Computed values

crystal & space group & system & method & computed energy band gap [eV] & experimental value \\
\hline
monoclinic yttria & - & - & DFT (PBEsol) & 4.0 & Y2O3 (cubic, Ia-3): band gap = 5.6 eV \\
GaB$_{3}$N$_{2}$P$_{2}$ & No. 160 & - & GFN1-xTB (tight binding) & 0.6 & - \\
NbMnCoAl & No. 216 & -1.5% biaxial strain in the (001) plane & DFT (PBEsol) & 0.0 & - \\
Ca$_{2}$Zn$_{2}$S$_{3}$Se & No. 156 & - & HSE06@PBE & 2.5 & - \\
WMoTe$_{4}$ & No. 187 & - & rev-vdW-DF2 & 0.7 & - \\
Sc$_{2}$WN$_{2}$O$_{2}$ & No. 187 & - & DFT (PBEsol) & 0.0 & - \\
trigonal lithium niobate & - & started as Cc & HSE06@PBE & 5.5 & band gap = 4.0 eV (approximate value) \\
InGaSTe & No. 6 & +2.4% biaxial strain in the (001) plane, other dimensions held & HSE06@PBE & 1.3 & - \\
rutile SnO2 & P42/mnm & - & DFT-LDA & 0.3 & band gap = 3.6 eV (n-type) \\
alpha-Ti & P63/mmc & +5.4% shear strain between [0001] and [1-100] & r2SCAN meta-GGA & 0.0 & unstrained Ti (P63/mmc): band gap = 0 eV (a metal, no gap) \\
CdZnS$_{2}$ & No. 115 & on the lattice of CdZnSe2 & HSE06@PBE & 2.0 & - \\
AgRu$_{3}$ & No. 221 & - & DFT-LDA & 0.0 & - \\